With DFT-r2SCAN, we obtain for AlCu$_3$Nb in No. 63 a longest Nb bond length in the first coordination shell of 3.247 angstrom. Calculations on Y2CoCu in P4/mmm with SevenNet-l3i5 (machine-learned potential) (remark: not the ground state) yield a mean atomic volume of 20.0 Å3/atom. Calculations on Ag$_5$Co$_2$Ru$_3$ in No. 166 with DFT-PBEsol yield a mean atomic volume of 14.7 Å3/atom. With SevenNet-l3i5 (machine-learned potential), we obtain for inverse Heusler CoMn$_2$Si a mean atomic volume of 11.1 Å3/atom. Calculations on Pt$_5$SSe$_4$Te$_5$ in No. 156 (-0.5% biaxial strain parallel to (0001)) with DFT (LDA) yield a theoretical energy gap of 0.00 eV. With TM, we obtain for Ba$_2$CoO$_6$Os in No. 225 (remark: not the ground state) a formation energy per atom of -1.93 eV/atom. Calculations on Hf$_3$Ir$_2$Nb$_3$Ru$_4$ in No. 123 with DFT-HSE06 yield an electronic DOS in a window of about ±0.4 eV centered on the Fermi energy of 0.714 states/eV per atom. With DFT-r2SCAN, we obtain for a two-dimensional structure of O$_6$ReW a theoretical energy gap of 0.00 eV. Calculations on CdGa2SiO6 in R3 with DFT-r2SCAN yield a density ρ of 6.286 g/cm3, an average nearest-neighbour interatomic distance of 1.869 angstrom, an a-axis length of 5.131 angstrom and a c lattice constant of 26.13 angstrom. With DFT-r2SCAN, we obtain for In$_3$Rh in No. 136 a mean atomic volume of 22.3 Å3/atom. Calculations on Ag5Cu3 in I4mm with DFT-HSE06 yield a formation energy per atom of 0.06 eV/atom. With DFT (LDA), we obtain for F$_4$Tl$_2$Zn in No. 139 a hole effective mass (harmonic mean over directions) of 1.726 m_e. With DD-RSH-CAM, we obtain for α-V2O5 in Pmmn (+1.5% shear strain between [001] and [010]) a theoretical smallest direct gap of 4.612 eV. In experiments on unstrained V2O5 (Pmmn), the smallest direct gap is 2.3 eV (powder, diffuse reflectance). With SCAN, we obtain for tantalum phosphide in No. 109 (+3% (100) biaxial strain, out-of-plane dimension fixed) a theoretical energy gap of 0.00 eV. As measured, unstrained TaP (I41md) has a band gap of 0 eV (metallic, no gap). With GW (G₀W₀@HSE06), we obtain for Cl$_6$Mo in No. 162 a theoretical smallest direct gap of 2.489 eV. Calculations on CsAgPdSe2 in Imm2 with DFT-r2SCAN yield a mean atomic volume of 29.7 Å3/atom.